With r²SCAN, we obtain for Mg4Zr4Pd3AuIn4 (space group P-43m) a ΔE_mix vs. F-43m MgZrPdIn and F-43m MgZrAuIn of -3.794 meV atom⁻¹.

Calculations on a (010) slab of Hf2ZrIrAu2Al3 (space group Amm2) (film 5.8 angstroms in thickness) with GGA-PBEsol yield a work function φ of 3.70 eV.

Calculations on Y2Ir4RhB4 (space group Fmmm) with GGA-PBEsol (remark: doubtful: the average over energy may be far from the value at the Fermi level itself, and can even change the other way) yield a DOS within ~0.4 eV of E_F of 0.272 states/eV per atom.

With HSE, we obtain for a (010) slab of Y4N2S2Se (space group C2/m) (film 7.6 angstroms in thickness) a VBM depth below vacuum of 5.01 eV.

With HSE, we obtain for Sr3NiAl3Ge2 (space group P-62m) a DOS within ~0.4 eV of E_F of 0.367 states/eV per atom, a G_Hill of 37.63 GPa, an E_VRH of 92.33 GPa, an elastic stiffness coefficient c11 of 87.98 GPa, an elastic stiffness coefficient c12 of 32.29 GPa and an elastic stiffness coefficient c13 of 39.48 GPa.

Calculations on a 2D slab of silicon monotelluride (space group Cmc21) (3-layer slab) with r2SCAN+D3(BJ) yield a cleavage energy of 0.32 J m⁻².

Calculations on Zn substituting for Al (site 1 of 2) in AlH3 (space group Cmcm) (1 in 18) with MACE-MPA-0+D3(BJ) (machine-learned potential) yield a ΔE_sub of 1.44 eV.

Calculations on a neutral Pt vacancy defect (5-fold site) in Sr2Pt3AuGe4 (space group P-4m2) (simulation box of 30 atoms) with r²SCAN yield a DOS within ~0.4 eV of E_F of 0.416 states/eV per atom.

Calculations on TaNbCN (space group P3m1) with HSE12s yield a DOS within ~0.4 eV of E_F of 0.308 states/eV per atom.

With r²SCAN, we obtain for Ti2PtPd (space group Cmmm) a DOS within ~0.4 eV of E_F of 1.051 states/eV per atom.

With PET-MAD-S 1.6 (machine-learned potential), we obtain for Sc3RuGa2Zn3 (space group P-62m) a bulk modulus K of 84 GPa.

Calculations on La2Pt2Si3Ge (space group Amm2) with GGA-PBEsol yield a ΔH_f of -1.08 eV atom⁻¹.

With r2SCAN+SOC, we obtain for Ba2InGa7 (space group P-4m2) a DOS within ~0.4 eV of E_F of 0.262 states/eV per atom.

With LDA, we obtain for a (001) slab of ScCr2Te4 (space group C2/m) (film 12.2 angstroms in thickness) a DOS within ~0.2 eV of E_F of 0.582 states/eV per atom, a spin polarization near the Fermi level of 54.63 % and a maximum atom-resolved spin moment of 3.564 Bohr magnetons.

Calculations on Ir2Co (space group C2/m) with MACE-MPA-0 (machine-learned potential) yield a ΔH_f of 0.02 eV atom⁻¹.

As measured, undoped BiNbO4 (P-1) has a band gap of 3.36 eV (powder, diffuse reflectance). Calculations on Mo incorporated on the Bi sublattice (6-fold site) in bismuth niobate (space group P-1) (1/4 substitution) with B3PW91 yield a theoretical largest energy gap near the Fermi level of 2.517 eV, a theoretical highest occupied to lowest unoccupied eigenvalue gap of 2.517 eV, a net magnetic moment of the simulation cell (spin only) of 3 Bohr magnetons and a maximum atom-resolved spin moment of 2.494 Bohr magnetons.

With LDA, we obtain for Au incorporated on the Ta sublattice (6-fold site) in Ta4AlC3 MAX phase (12.5% Au substitution) a DOS within ~0.4 eV of E_F of 0.326 states/eV per atom.

With r²SCAN, we obtain for YPd2Sn2 (space group P4/nmm) a theoretical energy band gap of 0.00 eV.

With r²SCAN, we obtain for a (100) film of Au5Cu (about 10 Å thick, with Zn for the outermost Au) (remark: doubtful) a DOS within ~0.2 eV of E_F of 0.352 states/eV per atom.

With r²SCAN, we obtain for a neutral As vacancy defect (site 1 of 2) in Ga6P3As2Sb (space group Cm) (simulation box of 36 atoms) a theoretical highest occupied to lowest unoccupied eigenvalue gap of 0.000 eV.

Calculations on a (010) slab of barium calcium tungstate (space group C2/m) (film 11.8 angstroms in thickness) with SG4 yield an electron affinity χ of 2.16 eV.

With HSE, we obtain for CsTlK2S2 (space group Pmn21) a hole effective mass (harmonic mean over directions) of 1.147 m₀ and a median photon energy hν for optical transitions of 5.512 eV.

Measurements on MoS1.5Se0.5 (alloy, P63/mmc) find an optical gap of 1.79 eV (1 layer, photoluminescence). With evGW0@r2SCAN, we obtain for a neutral S vacancy defect (site 2 of 3) in ordered MoS1.5Se0.5 (space group Pmc21) (simulation box of 24 atoms) a theoretical largest energy gap near the Fermi level of 0.713 eV and a theoretical highest occupied to lowest unoccupied eigenvalue gap of 0.713 eV.

With r2SCAN+SOC, we obtain for Cd incorporated on the Ag sublattice in Sr5PtAg2 (space group C2/c) (12.5% Cd substitution) a DOS within ~0.4 eV of E_F of 0.590 states/eV per atom.